First-principles data

Task: estimate the AM05 result for WMoO6 [P4cc].
Answer: calculated band gap 0.62 eV

Q: What does PBE give for Na2TaNbO6 [R-3] (-3% uniaxial strain along [0001], other dimensions held) (remark: doubtful)?
A: The mean electron effective mass is 0.52 m_e.

Q: What does PET-OMat-S (machine-learned potential) give for Cu4InBi [P-6m2, No. 187] (remark: without LO-TO splitting)?
A: The highest zone-center phonon frequency is 168 cm-1.

Task: estimate the rSCAN result for GeHfO4 [Cmmm, No. 65].
Answer: calculated smallest direct gap 2.005 eV

Q: What does CHGNet 0.3.0 (machine-learned potential) give for LuFeCrO4 [R3m] (remark: without LO-TO splitting)?
A: The highest zone-center phonon frequency is 576 cm-1.

Q: What does PET-OMAD-S (machine-learned potential) give for Sn2Ge3SiN8 [Cm] (+1% biaxial strain in the (001) plane)?
A: The volume is 10.9 Å³/atom.

Task: estimate the r2SCAN result for Ni2PAs [C2/m, No. 12] (under biaxial strain of +2.4% in the (100) plane).
Answer: calculated band gap 0.00 eV

Q: What does r2SCAN give for Pb2TiZrO6 [P4/mmm, No. 123]?
A: The formation energy is -2.62 eV/atom.

Task: estimate the PBEsol result for Zn2SbAsO7 [C2/m, No. 12].
Answer: density 5.207 g/cm³, mean distance to the nearest neighbour 1.836 Å, lattice constant a 10.80 Å, lattice constant b 8.796 Å, lattice constant c 6.497 Å and β of the conventional cell 114.8 °

Task: estimate the PBEsol result for ScInO3 [R32, No. 155].
Answer: volume 12.2 Å³/atom

Q: What does PBEsol give for Al8BC5 [R-3m] (-0.8% uniaxial strain along [0001])?
A: The mean transverse strain is 0.143 %.

Q: What does AM05 give for Zr2CN [C2/m, No. 12] (under biaxial strain of +2.4% in the (001) plane)?
A: The volume is 12.8 Å³/atom.

Task: estimate the LAK result for a two-dimensional crystal of In2GaSe2S (remark: doubtful).
Answer: electron affinity 4.01 eV

Q: What does rev-vdW-DF2 give for WSeTe [P3m1, No. 156]?
A: The mean Fermi velocity is 3.377 10⁵ m/s.

Experiment gives InGaP2 (partially ordered, R3m) an electron mass of 0.08 m_e (film, from linear shift of interface free-electron to acceptor line in GaAs/InGaP2 heterostructure, magneto-photoluminescence).
Task: estimate the PBE+D3(BJ) result for CuPt-ordered InGaP2 [R3m].
Answer: mean electron effective mass 0.07 m_e

Q: What does GFN1-xTB (tight binding) give for NbMoS4 [P-6m2] (+1% biaxial strain in the (0001) plane)?
A: The volume is 17.3 Å³/atom.

Q: What does PET-MAD-S 1.6 (machine-learned potential) give for AlB3P4 [P-43m] (+1% uniaxial strain along [111])?
A: The volume is 13.8 Å³/atom.

Task: estimate the PBEsol result for a two-dimensional crystal of Hf3TiS8 (in-plane ε_xx = ε_yy = +2%) (remark: without LO-TO splitting).
Answer: highest zone-center phonon frequency 337 cm-1

When K4ZnAs2 (R-3m) is measured, the volume is 36.67 Å³/atom (293 K, diffraction).
Task: estimate the PBEsol result for K4ZnAs2 [R-3m, No. 166].
Answer: volume 35.6 Å³/atom

Q: What does PBEsol give for SnGe4Se5 [Cm, No. 8] (under biaxial strain of -2% in the (001) plane)?
A: The longest distance from Se to its first shell of neighbours is 3.033 Å and the strain normal to the (001) plane is 2.393 %.

Q: What does SevenNet-0 (machine-learned potential) give for Hg5Se2Te3 [C2, No. 5]?
A: The volume is 34.6 Å³/atom.

Task: estimate the PBE result for α-Ga2O3 [R-3c, No. 167] (pressure: 6 GPa).
Answer: change in volume -2.793 %

Q: What does vdW-DF-cx give for CuAlAsCl [R3m, No. 160] (under biaxial strain of +2.4% in the (0001) plane)?
A: The mean electron effective mass is 0.18 m_e.

Q: What does PBE give for SrAs2O6 [P-31m, No. 162] (at the lattice parameters of CaAs2O6)?
A: The mean electron effective mass is 0.47 m_e.

Task: estimate the LDA result for Pb2SeTe [R-3m, No. 166].
Answer: volume 29.7 Å³/atom

Task: estimate the HSE06 result for Sr2GaBiO6 [Fm-3m, No. 225].
Answer: calculated band gap 0.84 eV

Q: What does LDA+SOC give for Ti2TaVSi4 [Pmmm] (-0.75% uniaxial strain along [010])?
A: The density of states within about 0.2 eV of the Fermi level is 0.564 states/eV per atom.

Task: estimate the r2SCAN result for KCdSb [P4/nmm, No. 129].
Answer: lowest optical phonon at the zone centre (negative if imaginary) 26.31 cm⁻¹

Task: estimate the PET-OMat-S+D3(BJ) (machine-learned potential) result for Zn2CdO3 [Cmc21, No. 36].
Answer: volume 13.5 Å³/atom

Task: estimate the PBEsol result for NaGaTe2 [I4/mcm, No. 140] (remark: doubtful: the gap is so narrow that the bands may be crossed or inverted).
Answer: calculated band gap 0.08 eV

Task: estimate the HSE06 result for a sheet of VTe2 (remark: doubtful: this k-mesh is coarse for a metal).
Answer: work function 5.23 eV

Task: estimate the PBE+D3(BJ) result for CdHgBr4 [P-4m2, No. 115] (under biaxial strain of +2% in the (001) plane).
Answer: lattice constant a 4.257 Å, lattice constant c 11.02 Å, density 5.262 g/cm³, mean distance to the nearest neighbour 2.654 Å, shortest distance from Hg to its first shell of neighbours 2.670 Å and longest distance from Hg to its first shell of neighbours 2.670 Å